First-principles data

trigonal Rb₂AgRhH₆ (P3̄m1) (-4.5% biaxial strain parallel to (0001)) was studied in PET-MAD-S 1.6 (machine-learned potential), where its mean atomic volume equals 15.0 Å^3/atom.
Within PBEsol, RbScC2S2O4 (P-1) is found to have an average ε∞ of 3.538 and a direction-averaged n(0) of 1.881.
orthorhombic AuAl (Pnma) was studied in r2SCAN, where its heat of formation equals -0.41 eV per atom. As measured, AuAl (phase not stated) has a formation enthalpy of -77.4 kJ/mol (assumed ordered).
CaPtNiGa2 (I-4m2) was studied in HSEsol, where its mean atomic volume equals 17.1 Å^3/atom.
Within PET-MAD-S 1.6+D3(BJ) (machine-learned potential), Cd2HgZnTe4 (P3m1) is found to have a mean atomic volume of 32.9 Å^3/atom.
Within PBEsol, orthorhombic AgCu₂Sn (Amm2) (remark: without LO-TO splitting) is found to have a maximum zone-center phonon frequency (no LO-TO splitting) of 202 1/cm.
Y4AsBiSb2 (Cmmm) (-3.6% biaxial strain in the (001) plane) was studied in r2SCAN, where its longest Bi–neighbour distance in the first coordination sphere equals 3.136 angstrom and its perpendicular strain ε⊥ along the (001) normal equals 2.577 %.
Within HSE06, hexagonal Hf₂NS (P6₃/mmc) is found to have a N(E) within ~0.2 eV of EF of 0.345 states/eV per atom.
Within PBEsol, cubic Ca₂SiGeO₆ (Fm3̄m) is found to have an average ε∞ of 4.061, a direction-averaged n(0) of 2.015 and a birefringence n∥ − n⊥ relative to the optic axis of 0.000.
cubic Sc₃TaO (Pm3̄m) was studied in PBEsol, where its heat of formation equals -1.09 eV per atom.
Within PET-OMAD-S (machine-learned potential), orthorhombic Ga₃AlPSb₃ (Pmm2) is found to have an incompressibility of 55 GPa.
tetragonal BeAg₂TiS₄ (I4̄2m) (-2% uniaxial deformation along [100]) was studied in PBEsol, where its energy difference ΔE with respect to the unstrained lattice equals 0.832 meV atom⁻¹ and its σ_uniaxial (tensile > 0) equals -0.667 GPa.
Cs2Ag2ZrS3Se (P1) was studied in PBEsol, where its length of lattice vector a equals 6.077 angstrom, its b-axis length equals 6.087 angstrom, its unit cell dimension c equals 7.584 angstrom, its D_calc equals 4.832 g cm⁻³ and its ⟨dNN⟩ equals 2.712 angstrom.
cubic VSi (P2₁3) was studied in PET-OMAD-S (machine-learned potential), where its max. Γ phonon freq. (computed cell) equals 456.1 1/cm.
cubic KRbNaInF₆ (F4̄3m) was studied in HSE06, where its length of lattice vector a equals 8.689 angstrom, its D_calc equals 3.811 g cm⁻³ and its ⟨dNN⟩ equals 2.293 angstrom.
CuGaSeTe (I212121) was studied in HSE06, where its mean atomic volume equals 24.9 Å^3/atom.
Within HSE12s, wolframite-type NiMoO4 (P2/c) (+1% biaxial strain in the (010) plane) (remark: not the ground state) is found to have a calculated band gap of 3.82 eV. In experiments on unstrained NiMoO4 (P2/c), the band gap is 1.7 eV (polycrystal, 295 K, optical reflectance edge).
monoclinic CuNiO₂ (C2/m) (-0.5% biaxial strain parallel to (001)) was studied in r2SCAN (remark: doubtful), where its largest single-site spin moment (m_max) equals 1.552 Bohr magnetons, its energy difference ΔE with respect to the unstrained lattice equals 0.445 meV atom⁻¹ and its average in-plane normal stress (+ tensile, − compressive) equals -1.511 GPa.
rhombohedral AlGeP (R3m) was studied in SCAN+rVV10, where its calculated band gap equals 0.74 eV.
monoclinic CaRu₂S₂O₄ (C2) was studied in PBEsol (remark: doubtful), where its D_calc equals 4.692 g cm⁻³, its ⟨dNN⟩ equals 2.058 angstrom, its length of lattice vector a equals 5.473 angstrom, its b-axis length equals 9.398 angstrom, its unit cell dimension c equals 5.145 angstrom and its lattice angle β of the conventional cell equals 97.95 degrees.
Within r2SCAN, monoclinic GaAl₄BP₆ (Cm) is found to have an electron effective mass of 0.36 mₑ.
tetragonal PbTiO3 (P4mm) was studied in r2SCAN, where its length of lattice vector a equals 3.842 angstrom, its D_calc equals 7.599 g cm⁻³, its ⟨dNN⟩ equals 1.982 angstrom and its longest O–neighbour distance in the first coordination sphere equals 1.976 angstrom. Experiment gives it a = 3.904, c = 4.152 Å (tetragonal perovskite, 300 K) and a density of 7.9 g/cm³ (single crystal).
tetragonal Hf₂SnSb₃ (P4̄m2) (+0.75% biaxial strain parallel to (100)) was studied in HSE06, where its N(E) within ~0.2 eV of EF equals 0.334 states/eV per atom, its energy difference ΔE with respect to the unstrained lattice equals 1.440 meV atom⁻¹ and its average in-plane normal stress (+ tensile, − compressive) equals 1.206 GPa.
Within SCAN, orthorhombic Ca₂ZnO₃ (Immm) (remark: doubtful: it includes the strain energy of another functional's geometry) is found to have a heat of formation of -2.64 eV per atom.